Simulation summary

When CrAu6In (P4/mmm) is calculated with HSE12s (remark: not the ground state), the density of states within about 0.4 eV of the Fermi level is 0.284 states/eV per atom, the spin polarisation near the Fermi level is 5.79 % and the largest spin moment on one atom is 4.248 μB.
When neutral Mg on the Ca site in BaCaMgZn (#216) (periodic cell with 32 atoms) is calculated with DFT-r2SCAN, the mean outward shift of the defect site's first shell of neighbours is -0.150 Å and the largest shift of a host atom is 0.196 Å.
We ran DFT-PBEsol on the ScVO$_3$ (11-20) surface (#148) (7.7-Å-thick slab) and found that its surface energy is 1.39 J/m².
When a 2D sheet of UNI is calculated with DFT-HSE06 (remark: doubtful), the density of states within about 0.4 eV of the Fermi level is 0.050 states/eV per atom and the spin polarisation near the Fermi level is 99.92 %.
When neutral Mo on the W site (site 2 of 3) in W$_7$Mo$_5$ (#65) (in the molybdenum-rich limit, using a cell of 24 atoms) is calculated with DFT-PBEsol, the formation energy is -0.01 eV.
We ran DFT-HSE06 on Mg$_2$ScZn (#139) and found that its computed band gap is 0.00 eV.
When S replacing P (site 2 of 2) in Ta$_5$As$_2$P$_3$ (#187) (1 in every 9 substituted) is calculated with DFT-PBEsol, the substitution energy is -0.14 eV.
As measured, Sc2Se3 (Fddd) has a band gap of 2.13 eV. When Sc$_2$Se$_3$ (scandium sesquiselenide) (#167) is calculated with B1WC, the computed band gap is 2.03 eV.
When Cu substituting for Ag in Y2RuAgC (P4/mmm) (1 in 6) is calculated with r²SCAN+SOC (remark: doubtful: it includes the strain energy of another functional's geometry), the substitution energy is 0.44 eV.
Experimentally, Mn3Si2Te6 (P-31c) has an ordered moment of 4.2 μB (single crystal, for Mn, 4 K, single-crystal neutron diffraction). When Mn$_3$Si$_2$Te$_6$ (manganese silicon telluride) (#163) is calculated with DFT-r2SCAN (remark: not the ground state), the largest spin moment on one atom is 4.625 μB.
As measured, ZnS (phase not stated) has a band gap of 3.54 eV (298 K). We ran DFT-HSE06 on ZnS (P3m1) and found that its computed widest gap near the Fermi level is 3.322 eV and its computed gap between filled and empty levels is 3.322 eV.
We ran DFT-HSE06 on neutral Ni on the Ti site in G-phase Ti$_6$Ni$_7$Al$_{16}$ (29-atom host supercell, chemical potentials taken from the elemental phases) (remark: doubtful: it includes the strain energy of another functional's geometry) and found that its formation energy is 1.13 eV.